Computed values

| Compound | Symmetry | System | Method | Remark | Result | experiment |
|---|---|---|---|---|---|---|
| monoclinic Bi7O5F11 | C2, #5 | on the r2SCAN structure | PBE0 | it relaxed far from the starting structure | calculated least direct gap 6.04 eV | band gap = 4.05 eV (UV-vis diffuse reflectance) |
| K3Nb2AsSe11 | Cc | - | GGA-PBEsol | - | energy of formation -0.72 eV/atom | - |
| fcc Ca | Fm-3m, #225 | - | BLYP | - | volume 42.5 Å³/atom | volume = 43.93 Å³/atom (298 K, diffraction) |
| hexagonal Ga2Y | P6/mmm, #191 | - | BLYP | - | lattice constant a 4.266 Å; lattice constant c 4.220 Å | a = 4.211, c = 4.112 Å (diffraction) |
| β-brass (CuZn) | Pm-3m | - | rev-vdW-DF2 | - | volume 12.8 Å³/atom | volume = 12.77 Å³/atom (diffraction) |
| tetragonal PdS | - | - | optB88-vdW | - | volume 17.8 Å³/atom | volume = 17.07 Å³/atom (diffraction) |
| Ni4B3 | Pnma | - | PBE0 | - | volume 8.1 Å³/atom | volume = 8.36 Å³/atom (diffraction) |
| Ru2Ge3 | P-4c2 | - | B3LYP | - | lattice constant a 5.794 Å; lattice constant c 9.446 Å | a = 5.709 Å (tetragonal Ru2Si3 type, x-ray diffraction) |
| rock-salt CsH | Fm-3m | - | HSEsol | - | volume 30.8 Å³/atom | volume = 32.40 Å³/atom (diffraction) |
| pyrite-type RuSe2 | - | - | r²SCANh | - | energy of formation -0.61 eV/atom | formation enthalpy = -162.1 kJ/mol (298.15 K, static decomposition pressures) |
| cubic Cu12Sb4S13 | I-43m, #217 | - | r²SCAN | - | energy of formation -0.31 eV/atom | formation enthalpy = -929.8 kJ/mol (powder, 298 K, EMF with a Cu+ solid electrolyte) |
| LiF | Fm-3m | - | r²SCAN+D4 | - | energy of formation -3.19 eV/atom | formation enthalpy = -3.197 eV/atom (single crystal, 298.15 K) |
| haydeeite (Cu3MgO6H6Cl2) | - | - | r²SCAN | - | spin moment of Cu 0.70 μB | - |
| rhombohedral MnPSe3 | R-3, #148 | - | r²SCAN | - | lattice constant a 6.389 Å; lattice constant c 20.961 Å | a = 6.38 Å |
| orthorhombic InLiS2 | Pna21, #33 | - | PBE0 | - | lattice constant a 6.928 Å; lattice constant b 8.091 Å; lattice constant c 6.520 Å | a = 6.887, b = 8.05, c = 6.474 Å (diffraction, on the paper's own axes) |
| rutile-type OsO2 | - | - | r²SCAN0 | - | spin moment of Os 0.94 μB | - |
| marcasite-type RuAs2 | Pnnm | - | vdW-DF-cx | - | lattice constant a 5.438 Å; lattice constant b 6.183 Å; lattice constant c 2.973 Å | a = 5.41, b = 6.17 Å (on the paper's own axes) |
| beta-pyrochlore Os2KO6 | - | - | r²SCANh | - | energy of formation -1.25 eV/atom | - |
| tetragonal Ga3Rh | P42/mnm, #136 | - | LDA | - | energy of formation -0.43 eV/atom | formation enthalpy = -179.6 kJ/mol (powder, high-temperature direct synthesis calorimetry) |
| Ta4AlC3 | P63/mmc | - | vdW-DF3-opt2 | - | bulk modulus 243 GPa | bulk modulus = 261 GPa (powder, anvil cell compression) |
| pyrite-type NiSe2 | - | - | LDA | - | lattice constant a 5.775 Å | a = 5.95 Å (pyrite type) |
| A15 Cr3Si | - | - | rVV10 | - | volume 11.6 Å³/atom | volume = 11.81 Å³/atom (diffraction) |
| AlB2-type TiB2 | - | - | PET-MAD (a learned potential that was trained on r²SCAN), at its own relaxed structure and not DFT's | - | volume 8.5 Å³/atom | volume = 8.55 Å³/atom (diffraction) |
| NdFeO3 | Pnma | - | rev-vdW-DF2 | - | volume 11.9 Å³/atom | volume = 11.82 Å³/atom (293 K, diffraction) |
| chalcocyanite (CuSO4) | - | - | vdW-DF3-opt2 | in its own antiferromagnetic order | net moment 0.00 μB/atom | - |
| Mg2Pb | Fm-3m | - | PBE+D3 | - | energy of formation -0.04 eV/atom | formation enthalpy = -12.6 kcal/mol |
| hcp Mg | P63/mmc | - | vdW-DF2 | - | bulk modulus 32 GPa | bulk modulus = 35.4 GPa (300 K) |
| orthorhombic Ti4BaO9 | Pmmn, #59 | - | r²SCAN+D3 | - | electronic permittivity 5.22 | - |
| tellurobismuthite (Bi2Te3) | - | - | PBEsol, Reuss's bound, as under hydrostatic pressure | - | bulk modulus 33 GPa | bulk modulus = 32.5 GPa (alpha, rhombohedral tetradymite) |
| sylvite (KCl) | - | - | PBE+D3 | - | static permittivity 5.0 | static permittivity = 4.75 (298 K) |
| Bi12TiO20 | I23 | on the r2SCAN structure | HISS | - | calculated least direct gap 4.47 eV | - |
| rock salt NaI | - | on the r2SCAN+rVV10 structure | HSE | on the structure from r²SCAN+rVV10 | electronic permittivity 3.22 | electronic permittivity = 3 (rock-salt) |